Simulation summary

formula & space group & case & functional & remark & result & measured \\
\hline
Cu4O3 & I41/amd & - & DFT-r2SCAN & doubtful: two programs disagree under PBEsol & formation energy -0.7 eV per atom & - \\
C$_{30}$H$_{15}$IN$_9$ & #1 & under 2 GPa & rVV10 & - & lattice constant a 6.642 Å; lattice constant b 7.198 Å; lattice constant c 13.48 Å; density 1.793 g/cm³; mean distance to the nearest neighbour 1.187 Å; shortest distance from I to its first shell of neighbours 2.102 Å & C30H15IN9 (P1): a = 7.074, b = 7.817, c = 13.842 Å (single crystal, 293 K, single-crystal X-ray diffraction, on the paper's own axes) \\
C31H19N3 & Cc & -0.5% biaxial strain in the (001) plane & PET-OMAD-S+D3(BJ) (machine-learned potential) & - & energy relative to the unstrained cell -0.029 meV/atom; mean in-plane stress, positive in tension -0.045 GPa & - \\
RaSnF6 & R-3 & - & DFT-PBEsol & - & electron effective mass 0.55 electron masses & - \\
Al$_3$Ga$_4$Sb$_2$As$_5$ & #44 & - & LAK & - & electron effective mass 0.12 electron masses & - \\
Al$_2$Co$_3$Ta & #123 & - & DFT-PBEsol & - & formation energy -0.5 eV per atom & - \\
C$_2$H$_7$N$_3$O$_2$ & #2 & under 1 GPa & rVV10 & - & calculated band gap 3.4 eV & - \\
BeCd2SeTe2 & Imm2 & on the lattice of BeZn2SeTe2 & DFT (LDA) & - & calculated band gap 1.2 eV & - \\
Ag$_2$SrBaSb$_2$ & #164 & - & DFT-r2SCAN & - & volume 30 Å³ per atom & - \\
Bi$_2$Sr$_5$OTe & #123 & under 4.5 GPa & DFT-r2SCAN & - & hole mass (harmonic mean over directions) 0.201 m_e & - \\
CoPd2Ni9 & P4/mmm & - & DFT-PBEsol & - & volume 11 Å³ per atom & - \\
BaSrCr4O8 & P-31m & - & DFT-r2SCAN & - & calculated band gap 0.0 eV & - \\